First-principles data

Q: What does r²SCAN give for beta-Pd₃Mg in Pm3̄m?
A: The volume per atom is 15.2 Å³ per atom.

Task: estimate the PBEsol result for MnSi in Pm-3m.
Answer: volume per atom 10.7 Å³ per atom
Experimentally, MnSi (P213) has a volume of 11.84 Å³/atom (diffraction).

Task: estimate the PBEsol result for Bi₂AuAgK₄ in C2/m (-1% biaxial strain in the (100) plane).
Answer: volume per atom 34.0 Å³ per atom

Q: What does PBE give for BaZn2Si2 in Imm2?
A: The volume per atom is 21.1 Å³ per atom.

Q: What does EAM (force field) give for AuCoZr₄ in I422?
A: The volume per atom is 20.5 Å³ per atom.

Q: What does r²SCAN give for ordered InP₀.₅Sb₀.₅ in P3m1 (P3m1 order with 12% unlike pairs)?
A: The volume per atom is 30.3 Å³ per atom.

Q: What does SevenNet-l3i5 (machine-learned potential) give for Ti₂ZrPb₃O₉ in Pmm2 (-1% biaxial strain in the (001) plane) (remark: doubtful: it relaxed to a cell whose proportions differ from the given one's by over 8%)?
A: The volume per atom is 14.6 Å³ per atom.

Q: What does r²SCAN give for ordered Ta₀.₆Nb₀.₄C in R3̄m?
A: The volume per atom is 11.3 Å³ per atom.

Q: What does PET-MAD-S 1.6+D3(BJ) (machine-learned potential) give for M'-TaYO₄ (-2.4% biaxial strain in the (001) plane)?
A: The volume per atom is 11.8 Å³ per atom.
Experimentally, unstrained TaYO4 (P2/c) has a volume of 12.21 Å³/atom (diffraction).

Q: What does MACE-MPA-0 (machine-learned potential) give for AgYO₂ in P6₃/mmc?
A: The volume per atom is 17.2 Å³ per atom.

Task: estimate the PBEsol result for wurtzite LiBr in P63mc.
Answer: volume per atom 24.5 Å³ per atom
In the lab, LiBr (Fm-3m) shows a volume of 20.81 Å³/atom (diffraction).

Q: What does PBEsol give for Ga₆InP₂Sb₅ in R3m?
A: The volume per atom is 26.9 Å³ per atom.